Computed values

orthorhombic MgCuP (Pnma, #62)
functional: MACE-MPA-0 (machine-learned potential)
volume: 15.1 Å³ per atom

tetragonal Ba3ZnP2O (P4/mmm, #123)
functional: GGA-PBE
volume: 31.5 Å³ per atom

L12 Pt3Ga
functional: MACE-MPA-0 (machine-learned potential)
volume: 15.3 Å³ per atom
expt.: Pt3Ga (P4/mbm): volume = 14.76 Å³/atom (diffraction)

orthorhombic Pd5AgSn2 (Pmm2, #25), at 2.5 GPa
functional: GGA-PBE
volume: 16.5 Å³ per atom